Calculated properties

In₂N₄ScY in Pm, +3% biaxial strain parallel to (001)
functional: r2SCAN
volume: 13.4 Å³/atom

GaInO₆Sc₂ in R3, uniaxial [11̄00] strain of -1.5%
functional: r2SCAN
remark: without LO-TO splitting
ω_max(Γ): 656 cm⁻¹

BN₂Sc in Pmmn
functional: PBE
crystal density: 3.552 g/cc
mean nearest-neighbour distance: 1.660 angstrom
cell length a: 2.844 angstrom
lattice parameter b: 4.801 angstrom
unit-cell parameter c: 5.738 angstrom
average Sc-site bond length (3 nearest neighbors): 2.061 angstrom

Cs4ZnCl6 in Im-3m
functional: PBEsol
cell length a: 9.587 angstrom
crystal density: 3.052 g/cc
mean nearest-neighbour distance: 2.827 angstrom
shortest Cs–X distance (X in the first shell): 3.391 angstrom
largest Cs–ligand distance in the first coordination shell: 3.391 angstrom

AuCuSn₂ in Pmma, uniaxial [010] strain of -1.5%
functional: SevenNet-0 (machine-learned potential)
energy relative to the unstrained structure: 0.439 meV/atom
uniaxial stress (tension positive): -0.441 GPa

CdSSeZn in P3m1
functional: HSE06@PBE
theoretical band gap: 2.00 eV
measured: Cd0.5Zn0.5S0.5Se0.5 (wurtzite, P63mc): band gap 2.43 eV (film, 300 K, optical transmission)

L10 FeNi, -1% biaxial strain parallel to (001)
functional: PET-OMat-S (machine-learned potential)
remark: without LO-TO splitting
ω_max(Γ): 287 cm⁻¹

C₅Cr₄Hf in R3̄m
functional: r2SCAN
near-EF spin polarization: 43.70 %
maximum local spin moment: 1.808 μ_B

F₃In in Fm3̄m, using the BiF₃ cell parameters
functional: PBEsol
mean density of states in a window of roughly ±0.2 eV centred on EF: 0.049 states/eV per atom

AlCdInO₄ in R3m, using the InAlZnO₄ cell parameters
functional: PBE
remark: without LO-TO splitting
ω_max(Γ): 775 cm⁻¹

HfSSe in P-3m1, P-3m1 order with 38% unlike pairs
functional: LDA
remark: doubtful: it includes the strain energy of another functional's geometry
E_rel (reference: P3m1 ordering, 38% unlike pairs): -1.164 meV/atom

double perovskite La₂MgO₆Zr, uniaxial [100] strain of +1.5%
functional: PBEsol
volume: 13.1 Å³/atom

pre-perovskite PbTiO3 in I4/m
functional: SevenNet-0 (machine-learned potential)
volume: 15.4 Å³/atom
measured: volume 14.65 Å³/atom (293 K, diffraction)

Ba₂NbS₆Ti in P3̄m1
functional: SevenNet-0 (machine-learned potential)
lowest q = 0 optical phonon frequency ν_opt (minus sign if imaginary): -47.96 cm⁻¹

AgInSTe in C2, C2 atomic arrangement
functional: MACE-MPA-0+D3(BJ) (machine-learned potential)
transverse acoustic velocity vT in polycrystalline form: 1.329 km s⁻¹
θD^el: 146.5 K

ordered MoSe₁.₂₅Te₀.₇₅ in Pm, -0.5% biaxial strain parallel to (001)
functional: PBE+D3(BJ)
volume: 21.3 Å³/atom